Q: What does Boltzmann equation in r2SCAN+rVV10 give for BiRhTe (P2_13, cubic)?
A: The relative coherence contribution to the lattice thermal conductivity at room temperature (BTE, r2SCAN) is 0.66 %, the r2SCAN Boltzmann-transport lattice thermal conductivity anisotropy (highest/lowest direction) at room temperature is 1.00, the smallest principal value of the lattice thermal conductivity tensor at room temperature from the Boltzmann transport equation with r²SCAN is 10.92 W/(m·K), the mean relative phonon linewidth at room temperature (BTE, r2SCAN) is 0.35 % and the lattice thermal conductivity (κ_xx + κ_yy + κ_zz)/3 at room temperature (r2SCAN, BTE) is 10.92 W/(m·K).

Q: What does Boltzmann equation in r2SCAN+rVV10 give for Cd3SSe2 (Cmc2_1, orthorhombic)?
A: The relative coherence contribution to the lattice thermal conductivity at room temperature (BTE, r2SCAN) is 2.98 %, the r2SCAN Boltzmann-transport lattice thermal conductivity anisotropy (highest/lowest direction) at room temperature is 1.07, the smallest principal value of the lattice thermal conductivity tensor at room temperature from the Boltzmann transport equation with r²SCAN is 4.51 W/(m·K), the mean relative phonon linewidth at room temperature (BTE, r2SCAN) is 2.35 % and the lattice thermal conductivity (κ_xx + κ_yy + κ_zz)/3 at room temperature (r2SCAN, BTE) is 4.64 W/(m·K).

Q: What does Boltzmann equation in r2SCAN give for Al2SiTe (I-42d)?
A: The relative coherence contribution to the lattice thermal conductivity at room temperature (BTE, r2SCAN) is 1.00 %, the r2SCAN Boltzmann-transport lattice thermal conductivity anisotropy (highest/lowest direction) at room temperature is 1.10, the smallest principal value of the lattice thermal conductivity tensor at room temperature from the Boltzmann transport equation with r²SCAN is 14.77 W/(m·K), the mode-averaged phonon linewidth normalized by frequency at room temperature with the r2SCAN meta-GGA is 0.7 % and the r2SCAN direction-averaged lattice thermal conductivity κ_L at room temperature is 15.78 W/(m·K).

Q: What does Boltzmann equation in r2SCAN give for GeSe2Sr (Pmc2_1, orthorhombic)?
A: The relative coherence contribution to the lattice thermal conductivity at room temperature (BTE, r2SCAN) is 7.00 %, the r2SCAN Boltzmann-transport lattice thermal conductivity anisotropy (highest/lowest direction) at room temperature is 1.98, the smallest principal value of the lattice thermal conductivity tensor at room temperature from the Boltzmann transport equation with r²SCAN is 1.27 W/(m·K), the mean relative phonon linewidth at room temperature (BTE, r2SCAN) is 2.30 % and the lattice thermal conductivity (κ_xx + κ_yy + κ_zz)/3 at room temperature (r2SCAN, BTE) is 1.88 W/(m·K).

Task: estimate the Boltzmann equation in r2SCAN result for ordered Sc0.5Al0.5N (Pna2_1, orthorhombic).
Answer: relative coherence contribution to the lattice thermal conductivity at room temperature (BTE, r2SCAN) 1.00 %, r2SCAN Boltzmann-transport lattice thermal conductivity anisotropy (highest/lowest direction) at room temperature 1.19, smallest principal value of the lattice thermal conductivity tensor at room temperature from the Boltzmann transport equation with r²SCAN 36.26 W/(m·K), mode-averaged phonon linewidth normalized by frequency at room temperature with the r2SCAN meta-GGA 0.5 % and lattice thermal conductivity (κ_xx + κ_yy + κ_zz)/3 at room temperature (r2SCAN, BTE) 38.97 W/(m·K)

Task: estimate the Boltzmann equation in r2SCAN result for Ca2Ge7O16 (P-4b2, tetragonal).
Answer: relative coherence contribution to the lattice thermal conductivity at room temperature (BTE, r2SCAN) 23.64 % and mean relative phonon linewidth at room temperature (BTE, r2SCAN) 1.50 %

Q: What does Boltzmann equation in r2SCAN+rVV10 give for chalcopyrite CuGaS2?
A: The relative coherence contribution to the lattice thermal conductivity at room temperature (BTE, r2SCAN) is 1.00 %, the r2SCAN Boltzmann-transport lattice thermal conductivity anisotropy (highest/lowest direction) at room temperature is 1.12, the smallest principal value of the lattice thermal conductivity tensor at room temperature from the Boltzmann transport equation with r²SCAN is 12.04 W/(m·K), the mean relative phonon linewidth at room temperature (BTE, r2SCAN) is 2.20 % and the average lattice thermal conductivity at room temperature (r2SCAN+rVV10) is 12.5 W/(m·K).
Experimentally, CuGaS2 (I-42d) has a thermal conductivity of 9.3 W/(m K) (295 K).

Task: estimate the Boltzmann equation in r2SCAN+rVV10 result for Al2O3 (Pbcn, orthorhombic).
Answer: relative coherence contribution to the lattice thermal conductivity at room temperature (BTE, r2SCAN) 3.80 %, r2SCAN Boltzmann-transport lattice thermal conductivity anisotropy (highest/lowest direction) at room temperature 1.20, smallest principal value of the lattice thermal conductivity tensor at room temperature from the Boltzmann transport equation with r²SCAN 20.87 W/(m·K), mean relative phonon linewidth at room temperature (BTE, r2SCAN) 0.83 % and average lattice thermal conductivity at room temperature (r2SCAN+rVV10) 22.4 W/(m·K)
As measured, Al2O3 (phase not stated) has a thermal conductivity of 0.35 W/(cm K) (ceramic, 99.7 HF grade).